Calculated properties

Calculations on a rock-salt thallium bromide(001) slab [Fm-3m, cubic] (10.2 Å film) with PBE0@PBE yield a theoretical band gap of 4.2 eV. When bulk TlBr (Pm-3m) is measured, the band gap is 2.68 eV.

With r2SCAN+rVV10, we obtain for an orthorhombic W2MoSi6(001) slab [C222, orthorhombic] (13.3 Å film) a theoretical band gap of 0.0 eV.

Calculations on a trigonal SnSi3(11-20) slab [P3m1, trigonal] (12.2 Å film, hydrogen-capped) with HSE06 hybrid DFT yield a theoretical band gap of 1.4 eV.

Calculations on the (010) surface of Mg2Zn4S3Te3 [Cm] (18.5 Å film) with HSE06@PBE yield a theoretical band gap of 2.2 eV.

Calculations on a β-gallium oxide(100) slab (6.0 Å film) with PBE0@PBE yield a theoretical band gap of 4.7 eV. When bulk Ga2O3 (β, C2/m) is measured, the optical gap is 4.7 eV (single crystal, (100) face, UV transmission).

Calculations on triclinic Ga3Al3As4P2 [P1, triclinic] with HSE06 hybrid DFT yield a theoretical band gap of 2.1 eV.

With DFT (PBE), we obtain for the (11-20) surface of WMoN2 [P3m1] (5.8 Å film) (remark: doubtful: the gap is so narrow that the bands may be crossed or inverted) a theoretical band gap of 0.0 eV.

With r2SCAN+SOC, we obtain for a cubic NaTh3(111) slab [Pm-3m, cubic] (11.4 Å film) a theoretical band gap of 0.0 eV.